First-principles data

crystal; symmetry; lab value; theory; remark; volume [Å³ per atom]
Pb2O3 (lead oxide); P21/c, monoclinic; volume 15.28 Å³/atom (diffraction); r2SCAN+D4; -; 15.5
RbCuZrSe3 (rubidium copper zirconium selenide); Cmcm, orthorhombic; -; B3LYP; -; 27.2
Pt2Al3 intermetallic; P-3m1, trigonal; -; BEEF-vdW; -; 16.4
LaRu4Sb12; Im-3; -; HSE06+D3; -; 22.4
LaRh intermetallic; Cmcm, orthorhombic; -; HSE06+D3; -; 21.9
FeGe(OH)6; P1, triclinic; -; BLYP; -; 8.1
D022 NbAl3; -; -; PBEsol; -; 15.7
cementite (Fe3C); Pnma; volume 9.66 Å³/atom (4 K, diffraction); PET-OMat (a learned potential that was trained on PBE), at its own relaxed structure and not DFT's; -; 9.4
B1 SrO; -; volume 17.18 Å³/atom (diffraction); BEEF-vdW; -; 17.8
TlHgCl3 (thallium mercury chloride); Pnma, orthorhombic; -; HSE06+D3; D3 may have made this false; 27.8
CsDyZnTe3 (cesium dysprosium zinc telluride); Cmcm, orthorhombic; volume 35.46 Å³/atom (153 K, diffraction); PBE+D3; -; 34.9
cubic GaSb; -; -; PBE; -; 30.0
anti-NiAs-type CrH; -; -; HSEsol; -; 8.4
rock-salt BaS; -; volume 32.58 Å³/atom (diffraction); PBE+D3; -; 32.2
Mo2S3 (molybdenum sulfide); P21/m, monoclinic; volume 16.48 Å³/atom (diffraction); PBE+U; -; 21.0
BaIrO3; Pm-3m; volume 13.79 Å³/atom (diffraction); LDA; -; 12.4
La4Ni3O10; Cmce; volume 12.16 Å³/atom (diffraction); vdW-DF3-opt2; -; 12.0
chalcopyrite CdSiAs2; -; -; r²SCAN; -; 23.9
zinc-blende InSb; F-43m; volume 33.85 Å³/atom (diffraction); MACE-MPA-0 (a learned potential that was trained on PBE), at its own relaxed structure and not DFT's; -; 36.1
Zn2In2S5 (zinc indium sulfide); R3m, rhombohedral; volume 22.00 Å³/atom (diffraction); r2SCAN+D3; -; 21.7
EuTiO3; Pm-3m; volume 11.91 Å³/atom (diffraction); PBE; -; 12.1
inverse Heusler Fe2CoSi; F-43m, cubic; -; PBE+D3; -; 10.7
K2Mo2O7 (potassium molybdenum oxide); P-1, triclinic; volume 15.79 Å³/atom (diffraction); r2SCAN+D4; -; 15.7
antifluorite Li2Se; -; volume 18.05 Å³/atom (diffraction); r²SCAN; -; 17.9
C40 VSi2; P6422; volume 12.82 Å³/atom (diffraction); r2SCANh; -; 12.4
PbFe12O19; P63/mmc; volume 10.44 Å³/atom (diffraction); BLYP; -; 11.2
NaH (sodium hydride); Fm-3m, cubic; volume 14.53 Å³/atom (diffraction); PBE; -; 14.1
Ba2YbTaO6 (barium ytterbium tantalum oxide); Fm-3m, cubic; volume 14.77 Å³/atom (diffraction); r2SCAN+D3; -; 14.7
hcp Mg; P63/mmc; volume 23.24 Å³/atom (diffraction); r2SCAN0; -; 22.6
lawrencite (FeCl2); R-3m, rhombohedral; volume 21.91 Å³/atom (diffraction); vdW-DF-cx; -; 20.1
Sb2O5; C2/c, monoclinic; volume 11.37 Å³/atom (diffraction); SCAN; -; 11.5
211 MAX phase Cr2AlC; -; -; RPBE; -; 11.4